PBEsol run on CdHg4S4Se (R3m) finished: mean atomic volume = 25.9 Å3/atom
PBEsol run on TlInRuH6 (P312, #149) finished: mean atomic volume = 12.3 Å3/atom
PBEsol run on TaTi2W3 (Amm2, #38) finished: mean atomic volume = 16.0 Å3/atom
MACE-MPA-0 (machine-learned potential) run on NbVSi (P4/nmm, #129) finished: mean atomic volume = 14.7 Å3/atom
r²SCAN+D3(BJ) run on Mo2S3Se (Pm) finished: mean atomic volume = 18.5 Å3/atom
HSE03 run on MgAu2ZnGa (P3m1) finished: mean atomic volume = 18.6 Å3/atom
PBEsol run on MgSc2Zn (P4mm, #99) finished: mean atomic volume = 20.5 Å3/atom
r²SCAN+D3(BJ)-ATM run on Be2CdZnSe4 (P3m1) finished: mean atomic volume = 21.0 Å3/atom
PET-OMAD-S+D3(BJ) (machine-learned potential) run on B4PAsSb2 (R3m, #160), +1% uniaxial strain along [11-20] finished: mean atomic volume = 14.8 Å3/atom
MACE-MPA-0 (machine-learned potential) run on InGa3Sb3As (Pmm2, #25), -0.75% uniaxial strain along [100] finished: mean atomic volume = 29.6 Å3/atom
r²SCAN+rVV10 run on RaPbTeO6 (P312, #149) finished: mean atomic volume = 17.1 Å3/atom
LDA run on Ca3PdAl3Ge2 (P-62m, #189) finished: mean atomic volume = 19.3 Å3/atom
HISS run on Ta2Ti3Ir (R-3m) finished: mean atomic volume = 16.5 Å3/atom
r2SCAN run on ScRuGa (Cmcm, #63) finished: mean atomic volume = 16.7 Å3/atom
WC run on PdPtAgGa (I4/mmm, #139) finished: mean atomic volume = 15.1 Å3/atom
HSE06 run on ScZrMn4 (F-43m, #216) (remark: doubtful) finished: mean atomic volume = 19.6 Å3/atom
HSE06+D3(BJ) run on 1T-VTe2 (P-3m1), -3% biaxial strain in the (0001) plane finished: mean atomic volume = 23.2 Å3/atom; vs measured: unstrained VTe2 (C2/m): volume = 24.47 Å³/atom (diffraction)
HSE06+D3 run on Al2TeS4 (C2/m, #12) finished: mean atomic volume = 24.3 Å3/atom
HSE06+D3 run on Zn2Al2Se5 (P-3m1) finished: mean atomic volume = 22.4 Å3/atom
PET-OMat-S (machine-learned potential) run on CuAgIn2Se2Te2 (P1, #1) finished: mean atomic volume = 30.0 Å3/atom
PET-OMat-S+D3(BJ) (machine-learned potential) run on rock-salt ZnO (Fm-3m), -0.75% uniaxial strain along [001] finished: mean atomic volume = 9.9 Å3/atom; vs measured: unstrained ZnO (P63mc): volume = 11.90 Å³/atom (293 K, diffraction)
PET-OMAD-S (machine-learned potential) run on Mg2ScPd2 (C2/m, #12), +0.8% uniaxial strain along [001] finished: mean atomic volume = 17.3 Å3/atom
PBEsol run on Sn5SSe4 (I4/mmm, #139) finished: mean atomic volume = 25.7 Å3/atom
PET-MAD-S 1.6 (machine-learned potential) run on In2AlP2N (P3m1, #156) finished: mean atomic volume = 20.3 Å3/atom